At the a study of an altermagnet's splitting in HSE06 (with r2SCAN's k-mesh correction) level, Mn2SnS4 (Cmmm) shows a HSE06 mean altermagnetic band splitting of 0.083 eV.

At the r2SCAN+D4 level, BiYLi₂I₆ (No. 11) shows a ρ_calc of 4.88 g/cm3 and a signed distance to the hull of all other phases (positive above) of 49 meV atom⁻¹.

According to r²SCAN, IrNiCo₆ (No. 225) has a calculated bandgap energy of 0.00 eV.

According to r²SCAN, CuLaS₂ (No. 14) has a ρ_calc of 5.33 g/cm3 and a cohesive energy of 5.13 eV per atom. Experimentally, it has a density of 5.29 g/cm³ (monoclinic, single crystal, directly measured density).

At the r2SCAN+U level, t-FeLiO₂ (No. 33) shows a ρ_calc of 3.56 g/cm3 and a signed distance to the hull of all other phases (positive above) of 12 meV atom⁻¹. Experiment gives FeLiO2 (cubic, Fm-3m) a density of 4.368 g/cm³ (single crystal).

At the r2SCAN+rVV10 level, ScCsBr₃ (No. 194) shows a ρ_calc of 4.31 g/cm3, a signed distance to the hull of all other phases (positive above) of -5 meV atom⁻¹, a cohesive energy of 3.83 eV per atom and an electronic density of states at the Fermi level N(E_F) of 0.11 per eV per atom.

According to r²SCAN, RuTlF₆ (No. 166) has a formation energy of -2.08 eV per atom.

According to r2SCAN+rVV10, WMnCa₂O₆ (No. 14) has a largest atomic magnetic moment of 4.06 μ_B, a μ_0M of 0.00 T and a magnetic energy difference ΔE = E_other − E_FM (lowest-energy other order) of -23 meV per magnetic atom. In the lab, WMnCa2O6 (P21/c) shows an ordered moment of 4.91 μB (for Mn, 1.9 K, neutron powder diffraction).

At the r²SCAN level, Lu₇P₃S₆ (No. 162) (no spin) shows a bulk elastic modulus of 66 GPa.

According to HSE06, NaHS (No. 40) has a calculated minimum direct energy gap of 4.37 eV.

At the PBEsol level, CaMnO2 (Pmmn) shows a calculated minimum direct energy gap of 1.26 eV.

At the r²SCAN level, Rb2Sr4PbBi2 (I4/mmm) shows an average volume per atom of 46.6 Å^3/atom.

According to PBEsol, Re₂Ta₃Hf₉ (No. 194) has an average volume per atom of 20.1 Å^3/atom.

According to r2SCAN+rVV10, PdIBr (No. 14) has an average volume per atom of 29.5 Å^3/atom.

According to PBE, PbVO2F3 (Cc) has a ρ_calc of 3.60 g/cm3, a signed distance to the hull of all other phases (positive above) of 44 meV atom⁻¹ and a cohesive energy of 4.97 eV per atom.

According to r²SCAN, PbHgF4 (R-3m) has a ρ_calc of 8.54 g/cm3, a signed distance to the hull of all other phases (positive above) of 2 meV atom⁻¹ and a cohesive energy of 3.22 eV per atom.

According to r²SCAN, Ca2Pb (Pnma) has an average volume per atom of 32.6 Å^3/atom.

At the r2SCAN+rVV10 level, Ba₃PCl₃ (No. 221) shows a formation energy of -2.38 eV per atom.

At the r²SCAN level, Mn₆Y₂O₉ (No. 12) shows a magnetic moment per atom of 0.00 μB/atom.

At the r²SCAN level, Sn₃CuHf₅ (No. 193) shows a ρ_calc of 11.89 g/cm3, a signed distance to the hull of all other phases (positive above) of -14 meV atom⁻¹, a cohesive energy of 5.47 eV per atom and an electronic density of states at the Fermi level N(E_F) of 0.76 per eV per atom.

At the r2SCAN+rVV10 level, K₇Rb₂Cl₁₁ (No. 2) shows a calculated minimum direct energy gap of 2.79 eV.

At the HSE06 level, LuOBr (P4/nmm) shows a calculated minimum direct energy gap of 5.69 eV, a ρ_calc of 6.87 g/cm3 and a signed distance to the hull of all other phases (positive above) of 15 meV atom⁻¹.

At the r2SCAN+U level, double perovskite RuNiNd₂O₆ shows a formation energy of -2.56 eV per atom.

According to the learned potential PET-MAD, at its own relaxed structure and not DFT's, SrRuCu4 (Cmmm) has a volume V after geometry optimisation with a machine-learned force field of 15.72 Å^3/atom, an E_f (MLIP energies, MLIP-relaxed geometries) of 0.092 eV per atom and a ML-potential decomposition energy (negative if stable, all structures relaxed with the same potential) of 148 meV atom⁻¹.

At the r²SCAN level, V₄TiO₅ (No. 2) shows a formation energy of -2.25 eV per atom.

At the r²SCAN level, GaReSi (No. 123) shows a ρ_calc of 11.55 g/cm3, a signed distance to the hull of all other phases (positive above) of 108 meV atom⁻¹, a cohesive energy of 5.24 eV per atom and an electronic density of states at the Fermi level N(E_F) of 0.10 per eV per atom.

According to r²SCAN, Pt₂PaLu (No. 26) has a ρ_calc of 15.45 g/cm3, a signed distance to the hull of all other phases (positive above) of 18 meV atom⁻¹, a cohesive energy of 6.73 eV per atom and an electronic density of states at the Fermi level N(E_F) of 0.82 per eV per atom.

According to r2SCAN+U+rVV10, VI₃ (No. 2) has an average volume per atom of 35.2 Å^3/atom.

According to PBEsol, L10 CuNi has a ρ_calc of 9.42 g/cm3 and an electronic density of states at the Fermi level N(E_F) of 1.08 per eV per atom.

At the HSEsol level, IrAgRb₂Br₆ (No. 225) shows a magnetic moment per atom of 0.00 μB/atom.

At the r2SCANh level, ordered In₀.₂₅Al₀.₇₅P (No. 4) shows a magnetic moment per atom of 0.00 μB/atom.

At the r2SCAN+U level, Mn4NCl5 (C2) shows a calculated minimum direct energy gap of 2.94 eV.